DFT results

crystal	space group	system	functional	remark	volume [A^3/atom]	measured
AlCaGa2Zn	#119	-	r2SCAN+SOC	-	19	-
Au2InGaS4	I-4	-	r²SCAN	-	23	-
ordered Cs0.5RbNa1.5As	#166	-	LDA	-	34	-
ordered HfTe0.5Se0.5	#74	-	rVV10	-	24	-
Ni2O4Pd	#65	-	HSE12s	not the ground state	11	-
Ga2GdIr6Y3	#160	-	PBEsol	-	18	-
ordered Sn0.4Si0.6	#8	-	r²SCAN	-	25	-
ordered Sc0.75Al0.25N	#139	-	r²SCAN	-	11	-
Ir3Ta	#194	-	PBEsol	-	15	Ir3Ta (Pm-3m): volume = 14.70 Å³/atom (diffraction)
As2Sn2Sr	#166	-	optB88-vdW	-	30	volume = 27.27 Å³/atom (diffraction)
AgCs3O	#194	-	r²SCAN	-	41	-
AgNaSe4Y2	#10	-1% [010] uniaxial strain	HSE06	-	25	-
10H-SZn	-	(0001) in-plane biaxial strain of -1.6%	PBEsol	-	19	unstrained SZn (10-layer polytype, P63mc): volume = 19.76 Å³/atom (diffraction)
GeNSc2	#194	-	HSE06	-	15	-
Ca2LaNiSr	#123	-	HISS	-	37	-
Br5Cs2ITi	#107	(110) in-plane biaxial strain of -0.5%	HSE06	-	38	-
Al4Ga2LaZn	#123	-	PET-MAD-S 1.6 (machine-learned potential)	-	19	-
NiPS	P3m1	-	LDA	-	13	NiPS (P213): volume = 14.16 Å³/atom (diffraction)
AlGaN3Sc	#44	-0.75% [010] uniaxial strain	PBEsol	-	10	-
CdZn2S2Te	P3m1	-	LDA	-	23	-
CdSTe2Zn2	#119	-1.5% [001] uniaxial strain	PBEsol	-	27	-
InMg3Pt2	#224	-	HSE06	-	21	-
La2OSe2	#72	-	PBEsol	-	24	-
BiMoN3	#26	-	r2SCANh	-	14	-
F3HgIn	#221	-	r²SCAN	-	19	-
Cs2SiAsP	Ima2	-	HSE06	-	35	-
GaH6PbTl	#156	-	r2SCANh	-	14	-
ordered Cs0.75Rb0.25Br2	#8	-	PET-OMat-S+D3(BJ) (machine-learned potential)	-	45	-
GeSi5	#119	-1% [110] uniaxial strain	Tersoff (force field)	-	20	-
kesterite Ag2GeS4Zn	#82	-	HSE06	-	22	-
Al6ScTi	#225	-	PET-OMAD-S (machine-learned potential)	-	16	-
B2W	#166	-	PET-OMAD-S (machine-learned potential)	-	9	B2W (P6/mmm): volume = 8.03 Å³/atom (diffraction)